{"formula": "CaLaSb", "sg": "I4/mmm", "xc": "r2SCAN+rVV10", "V/N [Å³ per atom]": 31.9}
{"formula": "SrRhSi", "sg": "P4/nmm, tetragonal", "xc": "r2SCAN", "V/N [Å³ per atom]": 24.8}
{"formula": "K2BeSnS4", "sg": "I-42m, tetragonal", "xc": "r2SCAN+rVV10", "V/N [Å³ per atom]": 22.6}
{"formula": "LiBrF2", "sg": "C2, monoclinic", "xc": "r2SCAN", "V/N [Å³ per atom]": 16.0}
{"formula": "CsCaAuHg3", "sg": "P3m1, trigonal", "xc": "r2SCAN", "V/N [Å³ per atom]": 31.6}
{"formula": "TaS2", "sg": "R3m, rhombohedral", "xc": "optB86b-vdW", "V/N [Å³ per atom]": 19.1, "measured": "TaS2 (Fmm2): volume 35.06 Å³/atom (diffraction)"}
{"formula": "K2PdAs2", "sg": "Cmcm", "xc": "r2SCAN+rVV10", "V/N [Å³ per atom]": 27.4}
{"formula": "PbTiOF4", "sg": "C2, monoclinic", "xc": "r2SCAN+rVV10", "V/N [Å³ per atom]": 13.0}
{"formula": "Ba3Pt2Sb2", "sg": "R-3m, rhombohedral", "xc": "r2SCAN+rVV10", "V/N [Å³ per atom]": 36.7}
{"formula": "PtAlGe", "sg": "F-43m", "xc": "PBEsol", "V/N [Å³ per atom]": 17.3}
{"formula": "RaSi", "sg": "Cmcm, orthorhombic", "xc": "r2SCAN", "V/N [Å³ per atom]": 34.0}
{"formula": "Y2NiCoO6", "sg": "R-3", "xc": "r2SCAN+U", "V/N [Å³ per atom]": 10.6}
{"formula": "KTh2Te6", "sg": "I4/mmm, tetragonal", "xc": "vdW-DF-cx", "V/N [Å³ per atom]": 32.8}
{"formula": "LiAgO2", "sg": "Pnma, orthorhombic", "xc": "r2SCAN", "V/N [Å³ per atom]": 11.2}
{"formula": "Rb2GeIBr3", "sg": "Cm, monoclinic", "xc": "r2SCAN", "V/N [Å³ per atom]": 39.1}
{"formula": "Li7Ge2VO10", "sg": "Cm, monoclinic", "xc": "r2SCAN", "V/N [Å³ per atom]": 10.5}
{"formula": "Mg6Ga2Ge", "sg": "P-62m, hexagonal", "xc": "r2SCAN", "V/N [Å³ per atom]": 20.2}
{"formula": "NaRh2Ge", "sg": "Fm-3m", "xc": "PBEsol", "V/N [Å³ per atom]": 13.9}
{"formula": "InSnSeCl", "sg": "Pmn21", "xc": "optB86b-vdW", "V/N [Å³ per atom]": 27.6}
{"formula": "Sr2Hg2U3O12", "sg": "C2/m, monoclinic", "xc": "r2SCAN", "V/N [Å³ per atom]": 14.4}
{"formula": "ZnBeTe2", "sg": "P-4m2, tetragonal", "xc": "r2SCAN+rVV10", "V/N [Å³ per atom]": 25.2}
{"formula": "SrCu3Si", "sg": "P4/nmm, tetragonal", "xc": "r2SCAN", "V/N [Å³ per atom]": 17.5}
{"formula": "SrIF", "sg": "Pnma, orthorhombic", "xc": "r2SCAN", "V/N [Å³ per atom]": 28.2}
{"formula": "MgO", "sg": "Pm-3m, cubic", "xc": "HSE06", "V/N [Å³ per atom]": 9.0, "measured": "MgO (Fm-3m): volume 9.34 Å³/atom (diffraction)"}
{"formula": "Li3Cu3V2Se8", "sg": "R3m, rhombohedral", "xc": "r2SCAN", "V/N [Å³ per atom]": 24.5}
{"formula": "Na2PdP2O7", "sg": "P-1, triclinic", "case": "nonmagnetic calculation", "xc": "r2SCAN+rVV10", "V/N [Å³ per atom]": 13.6, "measured": "Na2PdP2O7 (C2/c): volume 12.96 Å³/atom (diffraction)"}
{"formula": "La2C2I", "sg": "P3_121, trigonal", "xc": "PBEsol", "V/N [Å³ per atom]": 22.9}
{"formula": "CaScMg6B4", "sg": "P3m1, trigonal", "xc": "r2SCAN", "V/N [Å³ per atom]": 16.8}
{"formula": "ordered Mg0.8Zn0.2Te", "sg": "R3m, rhombohedral", "xc": "r2SCAN", "V/N [Å³ per atom]": 32.7}
{"formula": "NaBi2InO6", "sg": "R3, rhombohedral", "xc": "r2SCAN", "V/N [Å³ per atom]": 14.0}
{"formula": "Ag2CdI4", "sg": "I-42m", "xc": "r2SCAN+rVV10", "V/N [Å³ per atom]": 36.6}
{"formula": "GaSi3P", "sg": "Cc", "xc": "r2SCAN", "V/N [Å³ per atom]": 20.1}